First-principles data

praseodymium erbium oxide (Pr3ErO6) (R-3) by HSE06 (remark: 4f levels left out) → calculated min. direct gap 5.50 eV, calculated electronic band gap E$_g$ with SOC included 5.43 eV
TiMo$_3$N$_3$ (Pm-3m, No. 221) by r²SCAN → volume per atom 11 Å³ per atom
Ti3Ru6AlSi2 (Immm) by r²SCAN → bulk modulus B$_0$ 250 GPa
La4Pd2ThTe8 (P21) by HSE06 → calculated VBM–CBM gap 1.5 eV
CsHf$_{20}$HTe$_8$ (Pmm2, No. 25) by r²SCAN+rVV10 → density ρ 9.49 g/cc, energy of cohesion 5.72 eV/atom, DOS at the Fermi level 0.48 per eV per atom
BaLuGaO$_2$S$_2$ (Pnma, No. 62) by r²SCAN+rVV10 → calculated min. direct gap 2.93 eV
Sc$_3$Hf$_2$TiC$_4$ (C2/m, No. 12) by r²SCAN → volume per atom 15 Å³ per atom
KB$_4$CN$_3$ (P-6m2, No. 187) by HSE06 → calculated VBM–CBM gap 2.0 eV
ordered Rb$_{0.5}$Na$_{0.5}$TaO$_3$ (P4/mmm, No. 123) by r²SCAN → bulk modulus B$_0$ 209 GPa
Li$_8$Ca$_5$MgSi$_4$N$_{12}$ (P2/m, No. 10) by PBEsol ΔSCF, scaled to measurement → estimated lowest 4f→5d absorption energy of Ce³⁺ 1.73 eV
Ag$_8$Ta$_7$PoF$_{48}$ (Cmmm, No. 65) by r²SCAN → density ρ 5.73 g/cc, formation energy ΔE$_{cp}$ relative to the most competing phases 11 meV per atom, energy of cohesion 4.72 eV/atom
In$_8$As$_7$PS$_{32}$ (P-4, No. 81) by HSE06 → calculated VBM–CBM gap 3.0 eV
BeSe (beryllium selenide) (P6$_3$mc, No. 186) by HSE06+D3 → formation energy -0.9 eV/atom
CsRbSn2I4Br2 (P21) by r²SCAN+rVV10 → volume per atom 42 Å³ per atom
Mg$_8$Ni$_{15}$RhO$_{24}$ (Cmm2, No. 35) by r²SCAN+U → volume per atom 9 Å³ per atom
Bi$_2$CrGeO$_8$ (P2$_1$/m, No. 11) by r²SCAN → volume per atom 15 Å³ per atom